Calculated properties

Nb6PdAu (#200) / r2SCAN / nearest-neighbour Nb–Nb distance 2.57 Å / dNN(Nb–Pd) 2.90 Å / dNN(Nb–Au) 2.91 Å
C6H18FeHgN4Sb2Se5 (#2) / r2SCAN+rVV10 / average QTAIM atomic volume of Se 34.9 Å^3
CaMg2Au4 (#139) / r2SCAN / ΔEf -0.67 eV atom⁻¹
C9H11NOS (#2) / r2SCAN+rVV10 / V/N 9.3 Å³/atom [experimental value: volume = 10.03 Å³/atom (223 K, diffraction)]
Ba2Np2O7 (#74) / r2SCAN / spontaneous magnetization 0.25 T
La2Ag3Zn (Pmm2) / r2SCAN / zinc electric field gradient (Vzz) 7.27 ×10²¹ V/m² / quadrupole asymmetry parameter for zinc 0.27 / absolute value of the nuclear quadrupole coupling constant of zinc 21.5 MHz / position of the highest-frequency peak in the zinc NQR spectrum 6.34 MHz
Ac3WO7 (#63) / r2SCAN+U / electron effective mass for density of states calculations 1.3 m₀ / CB effective density of states at 300 K 3.7e+19 cm⁻³ / energy offset of the next same-spin conduction band 0.22 eV / effective hole mass 3.9 m₀ / hole DOS effective mass 3.9 m₀ / NV (300 K) 2e+20 cm⁻³
Ge5F12 (#14) / r2SCAN / hole eff. mass (20° from a) 2.8 m₀ / mh at 20° to the (001) plane normal 4.1 m₀ / hole effective mass along the b axis 31 m₀
CaGeP2 (#122) / r2SCAN / absolute value of the nuclear quadrupole coupling constant of germanium 26.8 MHz / position of the highest-frequency peak in the germanium NQR spectrum 4.46 MHz / phosphorus electric field gradient (Vzz) 7.16 ×10²¹ V/m² / quadrupole asymmetry parameter for phosphorus 0.90
Na2Mn(NH2)4 (P21/c) / r2SCAN / elastic stiffness constant C11 30.8 GPa / elastic stiffness constant C12 10.6 GPa / elastic stiffness constant C13 10.5 GPa / elastic stiffness constant C22 36.1 GPa / elastic stiffness constant C23 14.5 GPa / elastic stiffness constant C33 48.2 GPa
Ba2YAg5S6 (#12) / r2SCAN shifted to the HSE06 gap / refractive index n along [010] at λ = 589 nm 2.62 / 589 nm refractive index along an indicatrix axis inclined at 30° to a 2.69 / n (λ = 589 nm, E at 35° to c) 2.73
DyCu2Ge2 (#139) / r2SCAN / elastic stiffness constant C11 194 GPa / elastic stiffness constant C12 60.5 GPa / elastic stiffness constant C13 79.7 GPa / elastic stiffness constant C33 190 GPa / elastic stiffness constant C44 69.8 GPa / elastic stiffness constant C66 52.9 GPa